According to r2SCAN+D3(BJ)-ATM, a neutral Mg vacancy in MgHfO3 [R-3] (70-atom cell) has a calculated widest band gap in the vicinity of the Fermi level of 5.168 eV and a calculated HOMO-LUMO energy gap ΔE_HL of 0.057 eV. At the HISS level, the S_Se defect (site 3 of 3) in enargite-type copper selenophosphate (site fraction 1/16) shows a calculated widest band gap in the vicinity of the Fermi level of 1.986 eV and a calculated HOMO-LUMO energy gap ΔE_HL of 1.986 eV. Experiment gives undoped Cu3PSe4 (Pmn21) a band gap of 1.35 eV (optical band gap). According to PBEsol, the Y_In defect in wolframite-type indium vanadate (site fraction 1/4) has a calculated widest band gap in the vicinity of the Fermi level of 1.820 eV and a calculated HOMO-LUMO energy gap ΔE_HL of 1.820 eV. According to B1WC, the neutral V_O defect (next to 4 Ga) in ordered Mg0.5Zn0.5Ga2O4 [R3m, #160] (28-atom supercell) has a calculated widest band gap in the vicinity of the Fermi level of 1.679 eV and a calculated HOMO-LUMO energy gap ΔE_HL of 1.679 eV. In the lab, undoped Mg0.5Zn0.5Ga2O4 (alloy, spinel, Fd-3m) shows an optical gap of 4.75 eV (single crystal, pseudo-direct, optical absorption). At the HSE06 level, the Cd_Zn defect in Zn3BeS4 [P-43m, #215] (site fraction 1/12) shows a calculated widest band gap in the vicinity of the Fermi level of 3.811 eV and a calculated HOMO-LUMO energy gap ΔE_HL of 3.811 eV. At the optB86b-vdW level, the O_Se defect in chalcopyrite silver aluminum selenide [I-42d, #122] (site fraction 1/16) shows a calculated widest band gap in the vicinity of the Fermi level of 1.138 eV and a calculated HOMO-LUMO energy gap ΔE_HL of 1.138 eV. In experiments on undoped AgAlSe2 (chalcopyrite, I-42d), the band gap is 2.55 eV. At the r2SCAN+D3(BJ) level, the Cl_S defect in ordered Mg0.75Cd0.25S [P-43m, #215] (site fraction 1/16) shows a calculated widest band gap in the vicinity of the Fermi level of 3.094 eV and a calculated HOMO-LUMO energy gap ΔE_HL of 0.000 eV. At the r2SCANh level, MnZn2PN4 [Fmm2, #42] shows a calculated widest band gap in the vicinity of the Fermi level of 1.210 eV, a calculated HOMO-LUMO energy gap ΔE_HL of 0.863 eV and a max. atomic spin moment m_s of 3.542 μB. At the HSE06 level, the In_Zn defect (site 1 of 2) in ordered Hg0.25Zn0.75S [Pmn2_1, #31] (site fraction 1/12) shows a calculated widest band gap in the vicinity of the Fermi level of 2.116 eV and a calculated HOMO-LUMO energy gap ΔE_HL of 0.000 eV. At the HSE06 level, the Tl_In defect in ordered In0.25Ga0.25Al0.5Sb [I-4, #82] (site fraction 1/5) shows a calculated widest band gap in the vicinity of the Fermi level of 1.255 eV and a calculated HOMO-LUMO energy gap ΔE_HL of 1.255 eV. At the GW (G0W0 from r2SCAN) level, NbBr2I2 [Immm] shows a calculated widest band gap in the vicinity of the Fermi level of 1.728 eV and a calculated HOMO-LUMO energy gap ΔE_HL of 1.728 eV. According to HSE06, W substituting for Cr in BaCrO4 [I41/a] (1 in 10) has a calculated widest band gap in the vicinity of the Fermi level of 4.264 eV and a calculated HOMO-LUMO energy gap ΔE_HL of 4.264 eV. Measurements on undoped BaCrO4 (Pnma) find a band gap of 2.63 eV. At the HISS level, the O_N defect (5-fold site) in Mg2Ca7N6 [C2/m, #12] (site fraction 1/12) shows a calculated widest band gap in the vicinity of the Fermi level of 1.573 eV, a calculated HOMO-LUMO energy gap ΔE_HL of 0.722 eV, a net spin magnetization integrated over the cell of 1 μB and a max. atomic spin moment m_s of 0.041 μB. At the AK13 level, a neutral O vacancy (next to 2 Al, 1 Cu and 1 In) in Cu2InAlO4 [Pmma] (32-atom cell) shows a calculated widest band gap in the vicinity of the Fermi level of 1.905 eV and a calculated HOMO-LUMO energy gap ΔE_HL of 1.905 eV. At the HSE06 level, the neutral Mg_Al defect (site 1 of 2) in Al4Mg2Si5O18 [Cccm, #66] (58-atom supercell) (remark: doubtful: the run may have ended in a false, metastable or unconverged electronic or spin state) shows a calculated widest band gap in the vicinity of the Fermi level of 6.545 eV and a calculated HOMO-LUMO energy gap ΔE_HL of 0.000 eV. At the mBEEF level, ordered Ge0.5Si0.5O2 [Pmmm, #47] shows a calculated widest band gap in the vicinity of the Fermi level of 3.766 eV and a calculated HOMO-LUMO energy gap ΔE_HL of 3.766 eV. According to HSE06, a neutral As vacancy (site 2 of 4) in In4GaAs4Sb [Imm2] (30-atom cell) has a calculated widest band gap in the vicinity of the Fermi level of 0.285 eV and a calculated HOMO-LUMO energy gap ΔE_HL of 0.000 eV. At the rMS-RPBEl level, Ga substituting for Sn in Cu2CdSnS2Se2 [Fmm2] (1 in 4) shows a calculated widest band gap in the vicinity of the Fermi level of 0.398 eV and a calculated HOMO-LUMO energy gap ΔE_HL of 0.000 eV. At the HSE06 level, the Pd_Fe defect in rhombohedral bismuth ferrite (site fraction 1/6) (remark: doubtful) shows a calculated widest band gap in the vicinity of the Fermi level of 1.274 eV. At the PBEsol level, the Cd_Y defect in 2H-CuYO2 [P6_3/mmc, #194] (site fraction 1/8) shows a calculated widest band gap in the vicinity of the Fermi level of 2.376 eV and a calculated HOMO-LUMO energy gap ΔE_HL of 0.000 eV. Experiment gives undoped CuYO2 (phase not stated) an optical gap of 3.5 eV. At the HSE06 level, the Cu_Pd defect (6-fold site) in Pd3MgO6 [Cmmm, #65] (site fraction 1/12) (remark: doubtful: the moment doesn't fit the electron count, so bands are partly filled on this k-mesh) shows a calculated widest band gap in the vicinity of the Fermi level of 1.181 eV, a calculated HOMO-LUMO energy gap ΔE_HL of 0.000 eV, a net spin magnetization integrated over the cell of 2 μB and a max. atomic spin moment m_s of 1.061 μB. According to HSE06, ordered Mg0.2Cd0.8Se0.4Te0.6 [Cm, #8] has a calculated widest band gap in the vicinity of the Fermi level of 1.201 eV and a calculated HOMO-LUMO energy gap ΔE_HL of 1.201 eV. At the PBEsol level, BiAs2S4 [P1, #1] shows a calculated widest band gap in the vicinity of the Fermi level of 1.121 eV and a calculated HOMO-LUMO energy gap ΔE_HL of 1.121 eV. According to TASK, zinc metasilicate (ZnSiO3) [Pnc2, #30] has a calculated widest band gap in the vicinity of the Fermi level of 4.638 eV and a calculated HOMO-LUMO energy gap ΔE_HL of 4.638 eV. At the DD-r2SCANH level, ZnLaF5 [C2/c, #15] shows a calculated widest band gap in the vicinity of the Fermi level of 10.90 eV and a calculated HOMO-LUMO energy gap ΔE_HL of 10.90 eV. According to HISS, the neutral V_O defect (site 6 of 7) in rubidium hexatitanate (Rb2Ti6O13) [C2/m, #12] (42-atom supercell) has a calculated widest band gap in the vicinity of the Fermi level of 3.142 eV and a calculated HOMO-LUMO energy gap ΔE_HL of 1.865 eV. According to HISS, Hg3Cd4Te7 [R3m, #160] has a calculated widest band gap in the vicinity of the Fermi level of 0.890 eV and a calculated HOMO-LUMO energy gap ΔE_HL of 0.890 eV. According to r2SCAN, the Ti_Sc defect in In2ScYN4 [P2/m, #10] (site fraction 1/4) (remark: doubtful) has a calculated widest band gap in the vicinity of the Fermi level of 1.242 eV and a calculated HOMO-LUMO energy gap ΔE_HL of 0.317 eV. According to PBE0, CaMnSi2O6 [C2/c] (remark: not the ground state) has a calculated widest band gap in the vicinity of the Fermi level of 5.153 eV, a calculated HOMO-LUMO energy gap ΔE_HL of 5.153 eV and a max. atomic spin moment m_s of 4.408 μB. At the HSE06 level, Se substituting for Si in FeSi-type RuSi [P213] (1 in 16) shows a calculated widest band gap in the vicinity of the Fermi level of 0.425 eV and a calculated HOMO-LUMO energy gap ΔE_HL of 0.000 eV. When undoped RuSi (P213) is measured, the band gap is 0.26 eV (electrical transport). According to RS-DDH, 6H-zinc sulfide has a calculated widest band gap in the vicinity of the Fermi level of 3.530 eV and a calculated HOMO-LUMO energy gap ΔE_HL of 3.530 eV. In the lab, it shows a band gap of 3.84 eV (6H). At the optPBE-vdW level, the neutral Cl_Cu defect (4-fold site) in rubidium copper trichloride (RbCuCl3) [I4/mmm, #139] (30-atom supercell) shows a calculated widest band gap in the vicinity of the Fermi level of 1.458 eV and a calculated HOMO-LUMO energy gap ΔE_HL of 0.000 eV.